{"formula": "perovskite NaMgH₃", "xc": "DFT-HSE06", "calculated band gap [eV]": 4.53}
{"formula": "GeAs", "sg": "P2/m", "lab value": "GeAs (monoclinic layered, C2/m): band gap = 0.8 eV (single crystal, 77 K, scanning tunnelling spectroscopy)", "xc": "optB86b-vdW", "calculated band gap [eV]": 0.52}
{"formula": "antifluorite Na₂Te", "xc": "G0W0 with spin-orbit coupling", "calculated band gap [eV]": 3.78}
{"formula": "monoclinic As1 Ru1 Te1", "sg": "#14", "xc": "G0W0 with spin-orbit coupling", "calculated band gap [eV]": 1.36}
{"formula": "trigonal As1 Hf1 I1", "sg": "#156", "xc": "DFT-HSE06", "calculated band gap [eV]": 2.19}
{"formula": "trigonal Br6 Na2 Ti1", "sg": "#162", "xc": "DFT-r2SCAN", "calculated band gap [eV]": 1.70}
{"formula": "monoclinic Br5 Ca4 P1", "sg": "#12", "xc": "DD-r²SCANH with spin-orbit coupling", "calculated band gap [eV]": 3.90}
{"formula": "CsPb2BiS4", "sg": "R-3m", "case": "no spin", "xc": "r²SCAN+rVV10", "calculated band gap [eV]": 0.96}
{"formula": "orthorhombic Bi1 Hg1 K1 Se3", "sg": "#63", "xc": "DFT-HSE06", "calculated band gap [eV]": 1.64}
{"formula": "cassiterite (SnO₂)", "lab value": "band gap = 3.5 eV (rutile)", "xc": "DD-r²SCANH with spin-orbit coupling", "calculated band gap [eV]": 3.97}
{"formula": "hexagonal Au1 K1 Te1", "sg": "#194", "xc": "DFT-HSE06", "calculated band gap [eV]": 0.00}
{"formula": "orthorhombic Cu1 Rb1 S1", "sg": "#63", "xc": "DD-r²SCANH with spin-orbit coupling", "calculated band gap [eV]": 3.75}
{"formula": "orthorhombic O2 Pb1 Pd1", "sg": "#74", "xc": "DFT-r2SCAN", "calculated band gap [eV]": 0.00}
{"formula": "tetragonal Cs2 O3 Sn2", "sg": "#139", "xc": "G0W0 with spin-orbit coupling", "calculated band gap [eV]": 3.26}
{"formula": "orthorhombic Cl17 Cu6 Li19", "sg": "#65", "xc": "optB86b-vdW", "calculated band gap [eV]": 0.00}
{"formula": "hexagonal Ge19 Rh30 Sc6", "sg": "#174", "xc": "DFT-r2SCAN", "calculated band gap [eV]": 0.00}
{"formula": "orthorhombic Cu1 Na1 O2", "sg": "#62", "xc": "DFT-HSE06", "calculated band gap [eV]": 2.90}
{"formula": "monoclinic Ga1 O3 Rb3", "sg": "#12", "xc": "DFT-HSE06", "calculated band gap [eV]": 4.03}
{"formula": "rhombohedral Ca1 S2 Sb2 Se2", "sg": "#166", "case": "start: r²SCAN", "xc": "GW (G0W0@r²SCAN)", "calculated band gap [eV]": 1.16}
{"formula": "orthorhombic Ba1 Bi1 N1", "sg": "#59", "xc": "r²SCAN+rVV10", "calculated band gap [eV]": 0.00}
{"formula": "tetragonal Cd1 S3 Ti1", "sg": "#122", "xc": "DFT-HSE06", "calculated band gap [eV]": 2.57}
{"formula": "tetragonal Cd1 Sb4 Si2 Zn1", "sg": "#82", "xc": "r²SCAN+rVV10", "calculated band gap [eV]": 0.70}
{"formula": "trigonal As2 Cu2 Th1", "sg": "#164", "xc": "DFT-HSE06", "calculated band gap [eV]": 0.47}
{"formula": "Cd6Ti6TeO20", "sg": "P1", "xc": "DFT-HSE06", "calculated band gap [eV]": 4.00}
{"formula": "orthorhombic K3 Nb1 O7 W1", "sg": "#36", "xc": "DD-r²SCANH with spin-orbit coupling", "calculated band gap [eV]": 4.14}
{"formula": "tetragonal Li3 Si2", "sg": "#141", "xc": "DFT-r2SCAN", "calculated band gap [eV]": 0.00}
{"formula": "orthorhombic Ge1 P1 Sb1 Zn1", "sg": "#33", "xc": "DFT-HSE06", "calculated band gap [eV]": 1.02}
{"formula": "tetragonal B2 Ba1 S4", "sg": "#97", "xc": "DFT-HSE06", "calculated band gap [eV]": 3.42}
{"formula": "GeClF", "sg": "P212121", "xc": "r²SCAN+rVV10", "calculated band gap [eV]": 4.12}
{"formula": "HgF", "sg": "I4/mmm", "xc": "DFT-HSE06", "calculated band gap [eV]": 2.28}
{"formula": "rhombohedral PbZrO₃", "sg": "#160", "xc": "DFT-HSE06", "calculated band gap [eV]": 4.18}
{"formula": "triclinic F4 H3 N1 O2", "sg": "#1", "xc": "rev-vdW-DF2", "calculated band gap [eV]": 3.44}